DFT results

In experiments on GaP (F-43m), the volume is 20.24 Å³/atom (diffraction). At the PET-MAD-S 1.6+D3(BJ) (machine-learned potential) level, wurtzite GaP in P6_3mc, no. 186 shows a volume of 19.9 Å^3/atom.
According to HSE06@PBE, a sheet of MoSe2 (on the lattice of MoS2) has a calculated minimum vertical band gap of 2.477 eV.
According to MACE-MPA-0 (machine-learned potential), HfTi4Nb2N7 in R3m, no. 160 (remark: without LO-TO splitting) has a top zone-centre optical mode of 557 cm⁻¹.
According to WC, TaN in P6_3mc, no. 186 has a N(E) within ~0.2 eV of E_F of 0.211 states/eV per atom and a mean magnitude of the group velocity on the Fermi surface of 3.258 10⁵ m/s.